DFT results

r2SCAN+D3(BJ) predicts that SrCa3S4 (space group P4/mmm) (-1.5% uniaxial strain along [110]) has a volume of 23.6 Å³ per atom.
DFT-LDA predicts that BGe2P (space group I-42d) has a volume of 16.1 Å³ per atom.
r²SCAN gives NaAgCaSnS₄ (space group I4̄) a volume of 27.0 Å³ per atom.
r²SCAN gives KTl₂TaSe₄ (potassium thallium tantalum selenide) (space group I4̄2m) a volume of 31.9 Å³ per atom.
r²SCAN predicts that Mg₂CdSc₆Hg₃ intermetallic (space group Cmmm) has a volume of 21.9 Å³ per atom.
r2SCAN+D4+SOC predicts that Ag₂O₃ (silver oxide) (space group Fdd2) (-1.5% uniaxial strain along [001]) has a volume of 12.2 Å³ per atom. In experiments on unstrained Ag2O3 (Fdd2), the volume is 12.36 Å³/atom (diffraction).
BEEF-vdW predicts that ordered CsBr₀.₇₅I₀.₂₅ (space group Cmmm) has a volume of 54.6 Å³ per atom.
r2SCANh+SOC predicts that ordered InP₀.₂₅As₀.₂₅Sb₀.₅ (space group R3m) (at 1 GPa) has a volume of 30.2 Å³ per atom.
r2SCAN+rVV10 predicts that calcium ferrite-type SrIn₂O₄ (+2.4% uniaxial strain along [001]) has a volume of 13.3 Å³ per atom. In experiments on unstrained SrIn2O4 (Pnma), the volume is 13.10 Å³/atom (diffraction).
GGA-PBEsol gives BaYAgS₃ (barium yttrium silver sulfide) (space group Cmcm) a volume of 23.3 Å³ per atom.
WC gives TaNbGe (tantalum niobium germanide) (space group Fmmm) a volume of 16.7 Å³ per atom.
HSE predicts that Ga3AlP2Sb2 (space group Cmm2) (+3% uniaxial strain along [001]) has a volume of 24.8 Å³ per atom.
r²SCAN gives ordered Sr₀.₇₅Ca₀.₂₅O (space group Pm3̄m) a volume of 16.4 Å³ per atom.
GGA-PBEsol gives Li2HgCl3I (space group P1) a volume of 27.3 Å³ per atom.
r²SCAN predicts that In2GaAlSbP3 (space group Pm) has a volume of 25.0 Å³ per atom.
PBE0 predicts that Al₅As₃Bi₂ (space group R3m) has a volume of 26.2 Å³ per atom.
r²SCAN gives HfZr₂Zn₃Al₆ intermetallic (space group C2/m) a volume of 16.6 Å³ per atom.
GGA-PBEsol gives ordered NbAs₀.₁₂₅P₀.₈₇₅ (space group Cmm2) (-0.8% biaxial strain in the (010) plane) a volume of 15.6 Å³ per atom.
MACE-MPA-0+D3(BJ) (machine-learned potential) gives YSCl (space group Pmmn) a volume of 26.2 Å³ per atom.
GAM gives ZnPbSn2P3Sb (space group P1) a volume of 29.2 Å³ per atom.
GFN1-xTB (tight binding) predicts that Al5P2As2Bi (space group R3m) (-0.5% biaxial strain in the (0001) plane) has a volume of 24.0 Å³ per atom.
rev-vdW-DF2 predicts that BaCO₃ (space group R3m) (+1% biaxial strain in the (0001) plane) has a volume of 14.6 Å³ per atom. Experimentally, unstrained BaCO3 (Pnma) has a volume of 15.19 Å³/atom (diffraction).
HISS+SOC predicts that PdAgSn₄ intermetallic (space group P4/mmm) has a volume of 23.9 Å³ per atom.
PET-OMAD-S (machine-learned potential) predicts that Cd4SSe3 (space group P-43m) has a volume of 27.3 Å³ per atom.
r2SCAN+SOC gives RhPdZnGa (space group Cmm2) a volume of 13.8 Å³ per atom.
r²SCAN gives NiCu4In (space group P6/mmm) a volume of 12.9 Å³ per atom.
r2SCAN+SOC predicts that ordered Mg₀.₅Hg₀.₅Se (space group P4̄m2) (+2.4% biaxial strain in the (001) plane) has a volume of 28.0 Å³ per atom.
GGA-PBEsol gives CuCNSe (space group P6₃mc) a volume of 19.2 Å³ per atom.
DFT-LDA predicts that KAlS₂ (potassium aluminum sulfide) (space group R3̄m) has a volume of 19.5 Å³ per atom.
r²SCAN predicts that HfZr₅N₆ (hafnium zirconium nitride) (space group P6̄m2) has a volume of 12.0 Å³ per atom.
SOGGA predicts that B₅N₄As (space group I4̄m2) has a volume of 7.1 Å³ per atom.
PET-OMat-S (machine-learned potential) gives Al4AsSb3 (space group Pmm2) a volume of 28.4 Å³ per atom.